{"compound": "Si6C3SnGe2", "space_group": "Fmm2", "method": "PBEsol", "atomic volume [Å^3/atom]": 17}
{"compound": "ZnSiO3", "space_group": "R-3c", "method": "r2SCAN", "atomic volume [Å^3/atom]": 11, "experiment": "ZnSiO3 (C2/c): volume 11.05 Å³/atom (diffraction)"}
{"compound": "CrCo3Ni", "space_group": "Cm", "method": "MEAM (force field)", "atomic volume [Å^3/atom]": 11}
{"compound": "ZrCuAl2", "space_group": "P4/mmm", "method": "PET-OMat-S (machine-learned potential)", "atomic volume [Å^3/atom]": 16}
{"compound": "Ti3Co2Ir3", "space_group": "P-62m", "method": "r2SCAN+SOC", "atomic volume [Å^3/atom]": 14}
{"compound": "ZrCu2Ga", "space_group": "P6_3/mmc", "method": "r2SCAN", "atomic volume [Å^3/atom]": 15}
{"compound": "ordered ScGa0.5Al1.5", "space_group": "Pmm2", "method": "MACE-MPA-0 (machine-learned potential)", "atomic volume [Å^3/atom]": 18}
{"compound": "AgYO2", "space_group": "P6_3/mmc", "method": "SevenNet-0 (machine-learned potential)", "atomic volume [Å^3/atom]": 15}
{"compound": "CoAsO4", "space_group": "C2/m", "method": "MACE-MPA-0+D3(BJ) (machine-learned potential)", "atomic volume [Å^3/atom]": 11}
{"compound": "LaPdZn2Si", "space_group": "Imm2", "method": "r2SCAN", "atomic volume [Å^3/atom]": 19}
{"compound": "MgCdTe2", "space_group": "P-4m2", "system": "at 0.5 GPa", "method": "PET-MAD-S 1.6 (machine-learned potential)", "atomic volume [Å^3/atom]": 34}
{"compound": "LaPtPb3", "space_group": "I4mm", "method": "PBEsol", "atomic volume [Å^3/atom]": 28}
{"compound": "Ba2CdH6", "space_group": "Fm-3m", "method": "HSE06", "atomic volume [Å^3/atom]": 15}
{"compound": "PbSnTe2", "space_group": "R3m", "method": "r2SCAN", "atomic volume [Å^3/atom]": 35}
{"compound": "TaRuFeZn", "space_group": "F-43m", "method": "HISS", "atomic volume [Å^3/atom]": 14}
{"compound": "Sr2SiO4", "space_group": "P2_1/m", "system": "at p = 4 GPa", "method": "MACE-MPA-0 (machine-learned potential)", "atomic volume [Å^3/atom]": 15}